Calculated properties

HSE06 run on Ba₃Sr₄ (101) in I4/mmm, thickness t = 4.7 Å finished: calculated energy band gap = 0.0 eV
HSE06 run on Rb₂MgCl₂I₂ (100) in I4/mmm, thickness t = 10.2 Å finished: calculated minimum direct band gap = 4.270 eV
PBEsol run on akimotoite (MgSiO₃), gallium atom occupying a silicon lattice site (GaSi), 1-in-8 replacement finished: substitution energy = 5.1 eV
HSE06 run on Mg2Pb2Se3Te in P1, (010) surface, 4.2 Å film finished: electron affinity = 2.8 eV
PBEsol run on AgBSe₂ in P1, antimony atom occupying a selenium lattice site (SbSe) (site 2 of 4), 1-in-16 replacement finished: lattice parameter a = 4.443 Å, b-axis length = 7.266 Å, unit-cell edge length c = 7.271 Å, mean distance between the dopant and its 2 nearest neighbours = 2.235 Å, ΔV_atom/V_atom = -0.403 %
HSE06 run on Y4Co4Ga in C2/m, (010) surface, 4.0 Å film finished: vacuum work function = 3.1 eV
PBEsol run on PuRu in Pm-3m (remark: doubtful) finished: average DOS within approximately ±0.2 eV of the Fermi level = 2.462 states/eV per atom, mean Fermi speed = 1.650 10⁵ m/s, spin polarization P close to the Fermi level = 79.66 %, maximum local spin moment = 4.729 μ_B
HSE06 run on AgIn3P2Se2 in P-4m2, Te substituting for P, 1 in 8 (remark: doubtful: it includes the strain energy of another functional's geometry) finished: substitution energy = 0.9 eV
r2SCAN+D3(BJ)+SOC run on Ge₂Si₅C (010) in Cm, thickness t = 3.7 Å finished: electron affinity = 4.6 eV
optB88-vdW run on delta-AuSn in P63/mmc finished: average DOS within approximately ±0.4 eV of the Fermi level = 0.323 states/eV per atom
r2SCAN+SOC run on Ti₂Ru₃Ga in P-3m1 finished: average DOS within approximately ±0.4 eV of the Fermi level = 0.545 states/eV per atom
LDA run on Fe4Co3, (001) film, about 10 Å thick ({100} on the underlying cubic axes), with Ru for the outermost Fe finished: vacuum work function = 5.2 eV
HSE06 run on Co₃NiSiGe in Pmn2₁, neutral silicon vacancy (VSi), calculated in a cell of 24 atoms finished: average DOS within approximately ±0.4 eV of the Fermi level = 0.216 states/eV per atom, spin polarization P close to the Fermi level = 2.39 %, cell spin magnetic moment = 19.4 μ_B, maximum local spin moment = 1.921 μ_B
optB86b-vdW run on Zn₃SiGe₂P₆ in C2 finished: m_e* = 0.19 m_e
HSE06 run on Be₃ZnO₄ in I-42m finished: lattice parameter a = 4.019 Å, unit-cell edge length c = 7.830 Å, volumetric mass density = 4.107 g cm⁻³, ⟨d_NN⟩ = 1.692 Å, separation of the closest pair of atoms = 1.650 Å
HSE06 run on Sr₂Cu (101) in I4/mmm, thickness t = 11.0 Å finished: calculated energy band gap = 0.0 eV
PBEsol run on ordered Hf₀.₅Ti₀.₅Al₂ in F-43m, neutral titanium vacancy (VTi), calculated in a cell of 48 atoms finished: average DOS within approximately ±0.4 eV of the Fermi level = 0.429 states/eV per atom
PBEsol run on MgCN₂ (10-10) in R-3m, thickness t = 5.6 Å (remark: doubtful: the cells may differ in a second way, such as a distortion that only some of them made, so their differences needn't come from the stated change) finished: calculated minimum direct band gap = 1.421 eV
r2SCAN run on NbPt5Pd2 in I4/mmm, Mo substituting for Nb, 1 in 5 finished: substitution energy = 2.0 eV
BEEF-vdW run on MoPtNi₂ in I-4m2 (remark: doubtful: it includes the strain energy of another functional's geometry) finished: formation energy = -0.2 eV atom⁻¹
PBEsol run on Sc₅AlN₆ (010) in Cmmm, thickness t = 6.6 Å finished: electron affinity = 2.8 eV
MACE-MPA-0 (machine-learned potential) run on MgZn₂Se₂Te (010) in Cm, thickness t = 6.2 Å finished: specific surface energy = 0.3 J m⁻²
HISS run on FeCo₂ in C2/m finished: average DOS within approximately ±0.2 eV of the Fermi level = 0.288 states/eV per atom, spin polarization P close to the Fermi level = -23.64 %, maximum local spin moment = 3.201 μ_B
r2SCAN+D3(BJ) run on MoReS4 in Pc, sheet, 1 layer finished: cleavage energy E_cl = 0.5 J m⁻²
PBEsol run on TiW₄ (110) in I4/m, thickness t = 19.9 Å finished: vacuum work function = 4.2 eV
r2SCAN0 run on Ca2Sb2O7 in Fd-3m, neutral Sb vacancy, 44-atom cell finished: calculated widest band gap in the vicinity of the Fermi level = 1.061 eV, calculated E_gap (HOMO-LUMO) = 0.074 eV, cell spin magnetic moment = 5 μ_B, maximum local spin moment = 0.724 μ_B [expt.: Ca2Sb2O7 (Imma): optical gap 4.5 eV (from a Tauc plot, at an unstated temperature, by diffuse reflectance, on a powder)]
LDA run on NaLiBe2As2 in P-3m1, (11-20) surface, 9.5 Å film finished: electron affinity = 3.5 eV
N12 run on ZrSn₄S₆Se₄ in P3m1 finished: calculated widest band gap in the vicinity of the Fermi level = 0.619 eV, calculated E_gap (HOMO-LUMO) = 0.619 eV
optPBE-vdW run on Ti4W in P21/m (remark: doubtful: it includes the strain energy of another functional's geometry) finished: formation energy = 0.0 eV atom⁻¹
BLYP run on In2AlAs3 in C2, (100) surface, 12.6 Å film (remark: doubtful: it includes the strain energy of another functional's geometry) finished: specific surface energy = 0.5 J m⁻²
r2SCAN run on ZrAuIn (11-20) in P6₃mc, thickness t = 6.9 Å finished: ⟨d_NN⟩ = 2.794 Å, vertical distance between the film's topmost and bottommost nuclei = 5.410 Å, separation of the closest pair of atoms = 2.752 Å
PBEsol run on TaZn₈ (100) in I4/mmm, thickness t = 4.1 Å finished: average DOS within approximately ±0.2 eV of the Fermi level = 0.644 states/eV per atom